First-principles data

crystal & space group & case & theory & remark & result & measured \\
\hline
gallium telluride GaTe & - & nanosheet, under an in-plane biaxial strain of +1.5% & r2SCAN & - & electron affinity 3.77 eV & - \\
ZrSiSe & #129 & - & PBEsol & - & volume 18.0 Å³/atom & volume = 18.30 Å³/atom (diffraction) \\
ordered Hf₀.₅Zr₀.₅O₂ & #65 & - & PBEsol & - & volume 12.5 Å³/atom & - \\
tetragonal PbTiO₃ & - & uniaxial strain ∥ [001]: -1% & PBEsol & - & mean transverse strain 0.228 % & - \\
scotlandite (PbSO₃) & - & - & PET-MAD-S 1.6 (machine-learned potential) & - & volume 14.8 Å³/atom & volume = 14.77 Å³/atom (diffraction) \\
yttrium silver oxide Y₂AgO₄ & #139 & - & PBE & doubtful & density of states within about 0.2 eV of the Fermi level 0.074 states/eV per atom & - \\
Fe-Co compound Fe₆Co & #12 & uniaxial strain ∥ [001]: -1% & PBE & - & theoretical band gap 0.00 eV & - \\
platinum palladium nickel germanide Pt₂PdNiGe₄ & #6 & uniaxial strain ∥ [001]: -4.5% & PET-OMat-S (machine-learned potential) & - & volume 15.9 Å³/atom & - \\
Nb₂W₃C₂N₃ & #6 & - & LDA & - & density of states within about 0.2 eV of the Fermi level 0.179 states/eV per atom & - \\
In₄Al₂P₃Sb₃ & #156 & - & PET-OMat-S (machine-learned potential) & - & shear modulus (Hill average) 26.61 GPa; Young's modulus (Hill average) 67.69 GPa; elastic constant C11 87.97 GPa; elastic constant C12 31.43 GPa; elastic constant C13 26.50 GPa; elastic constant C33 100.9 GPa & - \\
ordered InP₀.₅Sb₀.₅ & #156 & - & PET-OMAD-S (machine-learned potential) & - & volume 29.8 Å³/atom & - \\
ordered In₀.₅Al₀.₅Sb & #156 & ordered P3m1 structure with 17% unlike-atom pairs & PBE+D3(BJ) & doubtful: it includes the strain energy of another functional's geometry & energy relative to the P3m1 order with 33% unlike pairs 0.984 meV/atom & - \\
Al-Cu compound AlCu & #123 & - & PBE & without LO-TO splitting & highest zone-center phonon frequency 249 cm-1 & - \\
Ti2SiN4 & I-42d & - & PBE & - & density 3.868 g/cm³; mean distance to the nearest neighbour 1.791 Å; lattice constant a 6.977 Å; lattice constant c 6.345 Å; mean distance from the Ti site to its 4 nearest neighbours 1.979 Å & - \\
In-Co-Ni-Bi compound In₂CoNiBi₂ & #160 & - & LDA & - & density of states within about 0.2 eV of the Fermi level 0.702 states/eV per atom & - \\
platinum selenide PtSe₂ & - & nanosheet, uniaxial strain ε_yy = +1%, y in-plane and ⊥ shortest lattice vector & r2SCAN & - & theoretical smallest direct gap 1.760 eV & - \\